Computed values

silver cadmium aluminum telluride (AgCdAlTe3) (space group Cm, no. 8) was studied in PET-OMat-S (machine-learned potential), where its cell volume per atom equals 33 Å³/atom.

Within DFT (PBEsol), Ba3Se2Po (space group P-3m1) is found to have a cell volume per atom of 38 Å³/atom.

Within PET-MAD-S 1.6 (machine-learned potential), BaAgSeF (space group P4/nmm) is found to have a cell volume per atom of 23 Å³/atom.

Within PET-MAD-S 1.6 (machine-learned potential), Li4ZnCdGe2S8 (space group Amm2, no. 38) is found to have a cell volume per atom of 20 Å³/atom.

YScCuS2Te2O14 (space group P1) was studied in r2SCAN meta-GGA, where its cell volume per atom equals 13 Å³/atom.

the Ta-Ti-Fe compound TaTi2Fe (space group Ama2, no. 40) was studied in MACE-MPA-0 (machine-learned potential) (remark: doubtful: it relaxed to a cell whose proportions differ from the given one's by over 8%), where its cell volume per atom equals 15 Å³/atom.

Within r2SCAN+rVV10, the La-Ni-Au compound La2NiAu2 (space group C2/m, no. 12) is found to have a cell volume per atom of 24 Å³/atom.

HfPt5Pb2 (space group I4/mmm) was studied in DFT-LDA, where its cell volume per atom equals 18 Å³/atom.

Within DFT (PBEsol), Mg2Hg3Te3SSe (space group C2221, no. 20) is found to have a cell volume per atom of 31 Å³/atom.

tantalum tungsten carbide (Ta2WC3) (space group I4/mmm, no. 139) was studied in MACE-MPA-0 (machine-learned potential), where its cell volume per atom equals 11 Å³/atom.

Ag5ZnP (space group P4/mmm) was studied in r2SCAN meta-GGA, where its cell volume per atom equals 17 Å³/atom.

Within r2SCAN meta-GGA, InGa2As2Sb (space group I-4m2, no. 119) is found to have a cell volume per atom of 27 Å³/atom.

Sr8Si3GeO16 (space group P1, no. 1) was studied in r2SCAN meta-GGA, where its cell volume per atom equals 14 Å³/atom.

Ga5Al2N5As2 (space group Cm, no. 8) was studied in DFT (PBEsol), where its cell volume per atom equals 14 Å³/atom.

Within PET-MAD-S 1.6 (machine-learned potential), Ti3Se4 (space group C2/m) is found to have a cell volume per atom of 20 Å³/atom.

Within r2SCAN meta-GGA, Ti2CoGe (space group Pmc21) is found to have a cell volume per atom of 15 Å³/atom.

strontium aluminum telluride (SrAl2Te4) (space group I422, no. 97) was studied in r2SCAN meta-GGA, where its cell volume per atom equals 34 Å³/atom.

YbCd2 (space group P63/mmc) was studied in DFT (PBEsol), where its cell volume per atom equals 23 Å³/atom.

Within PET-OMAD-S (machine-learned potential), RuPt5 (space group P4/mmm) is found to have a cell volume per atom of 15 Å³/atom.

perovskite CsCaH3 (space group Pm-3m) was studied in HSEsol, where its cell volume per atom equals 19 Å³/atom.

Within HSE06 hybrid DFT, Na4H4Cl5F3 (space group Cm, no. 8) is found to have a cell volume per atom of 18 Å³/atom.

Within r2SCAN+D3(BJ), AgGaP2S6 (space group C2, no. 5) is found to have a cell volume per atom of 20 Å³/atom.

cesium rubidium palladium sulfide (CsRbPdS2) (space group Imm2, no. 44) was studied in r2SCAN meta-GGA, where its cell volume per atom equals 28 Å³/atom.

In experiments on LiH4PCO3 (P21/c), the volume is 9.95 Å³/atom (85 K, diffraction). Within MACE-MPA-0+D3(BJ) (machine-learned potential), LiH4PCO3 (space group P21/c) is found to have a cell volume per atom of 10 Å³/atom.